DFT results

CsFe2S3 [C2/m] by PBEsol => unit-cell edge length a 11.33 Å, lattice constant b 9.425 Å, c-axis lattice parameter 5.167 Å
YScB4 [P6/mmm], Hf_Y defect, 1 out of 9 by r2SCAN => unit-cell edge length a 3.207 Å, c-axis lattice parameter 7.366 Å, average nearest-neighbor distance at the 12-coordinate dopant site 2.646 Å, ΔV_atom/V_atom -1.112 %
PdHgRh2O6 [Cmmm], F_O defect (2-fold site), 1 out of 18 by r2SCAN => unit-cell edge length a 7.213 Å, lattice constant b 10.52 Å, c-axis lattice parameter 3.059 Å, average nearest-neighbor distance at the 2-coordinate dopant site 2.030 Å, ΔV_atom/V_atom 0.647 %
Y6In5Ga [C2/m] by r2SCAN => unit-cell edge length a 5.275 Å, lattice constant b 15.82 Å, c-axis lattice parameter 7.436 Å
Co5Ni2Ga [Amm2] by r2SCAN => unit-cell edge length a 4.059 Å, lattice constant b 4.920 Å, c-axis lattice parameter 8.798 Å
Hf3TiS8 [R-3m] by r²SCAN+D3(BJ) => unit-cell edge length a 7.162 Å, c-axis lattice parameter 17.91 Å
monoclinic Y2O3 by r2SCAN => unit-cell edge length a 13.95 Å, lattice constant b 3.490 Å, c-axis lattice parameter 8.614 Å, density 5.450 g/cm3, average nearest-neighbor distance 2.234 Å, lattice angle β of the conventional cell 100.2 deg; vs measured: a = 13.892, b = 3.494, c = 8.614 Å (synchrotron powder XRD, on the paper's own axes), density 5.41 g/cm³ (monoclinic, theoretical (X-ray) density)
Cu2GaAlTe4 [I-42m] by r2SCAN => unit-cell edge length a 6.040 Å, c-axis lattice parameter 12.01 Å